Simulation summary

We ran r2SCAN meta-GGA on Al2Zn2FeMn3 (space group Fmmm) and found that its B_0 is 118 GPa.
We ran r2SCAN meta-GGA on VNb3O8 (space group Pmmm) and found that its lattice constant a is 3.013 Å, its b lattice parameter is 6.742 Å, its lattice constant c is 6.808 Å, its density ρ is 5.496 g/cm³, its mean nearest-neighbour distance is 1.997 Å and its shortest Nb nearest-neighbour distance is 1.978 Å.
We ran DFT (PBEsol) on Pt2Nb3TaSi4 (space group Cm) and found that its electronic DOS in a window of about ±0.2 eV centered on the Fermi energy is 0.346 states/eV per atom.
We ran r2SCAN meta-GGA on Ni4Nb (space group R-3m) and found that its elastic constant C13 is 116.6 GPa, its elastic constant C33 is 350.9 GPa, its elastic constant C44 is 70.06 GPa, its largest single-site spin moment (m_max) is 0.826 μ_B, its ν_H is 0.373 and its longitudinal sound speed in the polycrystalline material is 5.383 km s⁻¹.
We ran r2SCAN meta-GGA on Ti3Zr2Ge4 (space group P2_1/c) and found that its electronic DOS in a window of about ±0.4 eV centered on the Fermi energy is 0.586 states/eV per atom.
When Zr3Au2In (space group P4/mmm) is calculated with PET-MAD-S 1.6 (machine-learned potential), the minimum optical phonon frequency ω_min at the Γ point (imaginary modes negative) is 53.84 cm-1.
We ran DFT (PBEsol) on PdNbNO (space group P4/nmm) (remark: without LO-TO splitting) and found that its maximum zone-center phonon frequency (no LO-TO splitting) is 610 cm-1.
We ran optB88-vdW on Ni7RuGe4 (space group P-3m1) and found that its electronic DOS in a window of about ±0.4 eV centered on the Fermi energy is 0.578 states/eV per atom.
When Nb4Ta2Ti (space group C2/m) is calculated with r2SCAN meta-GGA, the mean bond length between the Nb site and its 14 nearest neighbours is 3.046 Å.
When AuZnSb (space group P6_3mc) ((0001) in-plane biaxial strain of -1.5%) is calculated with PET-OMat-S (machine-learned potential), the total energy per atom referenced to zero strain is 4.882 meV atom⁻¹ and the average in-plane normal stress (+ tensile, − compressive) is -2.149 GPa.
We ran PET-OMAD-S (machine-learned potential) on Sr4MgZn3 (space group I41/amd) and found that its V/N is 29.5 Å³ per atom.
When Sc3O (space group P6322) (+1.5% biaxial strain in the (0001) plane, other dimensions held) is calculated with DFT (PBEsol), the electronic DOS in a window of about ±0.2 eV centered on the Fermi energy is 1.418 states/eV per atom, the total energy per atom referenced to zero strain is 4.613 meV atom⁻¹ and the average in-plane normal stress (+ tensile, − compressive) is 3.108 GPa.
When Zr2BiKO6 (space group R3) is calculated with LAK, the V/N is 14.7 Å³ per atom.
We ran r²SCAN+rVV10 on MnRb3Cl5 (space group I4/mcm) and found that its formation energy is -2.12 eV/atom.
We ran SevenNet-0 (machine-learned potential) on Rb2MgZn2S4 (space group C2/m) and found that its minimum optical phonon frequency ω_min at the Γ point (imaginary modes negative) is 38.52 cm-1.
When AgCuPd6Fe2 (space group Cm) is calculated with DFT-LDA, the net magnetic moment μ is 0.73 μB per atom.
We ran DFT (PBEsol) on In3GaAsSb3 (space group R3m) (-1.6% biaxial strain in the (10-10) plane) and found that its total energy per atom referenced to zero strain is 4.508 meV atom⁻¹ and its average in-plane normal stress (+ tensile, − compressive) is -1.440 GPa.
When OsLaSbO6 (space group P312) is calculated with r2SCAN meta-GGA, the minimum optical phonon frequency ω_min at the Γ point (imaginary modes negative) is 100.4 cm-1.
We ran HSE06 hybrid DFT on orthorhombic iron disilicide ((100) in-plane biaxial strain of -1.5%) (remark: doubtful: two programs disagree under PBEsol) and found that its direction-averaged hole mass m_h (harmonic mean) is 0.260 mₑ. When unstrained FeSi2 (Cmce) is measured, the hole mass is 0.9 m_e (multi-band fit to Udono's measured conductivity).
When Cr4Sc2Ge5 (space group Ibam) is calculated with DFT (PBE), the formation energy is -0.34 eV/atom.
When CaZnC2O6 (space group R-3) is calculated with MS1, the electron effective mass is 0.99 mₑ.
When AsH4Br (space group P4/nmm) is calculated with EV93, the calculated E_g^dir is 4.335 eV.
When PdIr5 (space group Pm) (under an applied pressure of 4 GPa) is calculated with SG4, the electronic DOS in a window of about ±0.2 eV centered on the Fermi energy is 1.292 states/eV per atom.
When Sc2AgAsSe2 (space group I-4m2) (at the lattice parameters of AgIn2AsSe2) is calculated with PET-OMat-S (machine-learned potential), the B_0 is 43 GPa.